Ni2Ta11Se8 (Pnnm): calculated and measured properties

Volume
- measured: 18.81 Å³/atom (293 K, diffraction)
- calculated, r2SCAN meta-GGA: 19.28 Å³/atom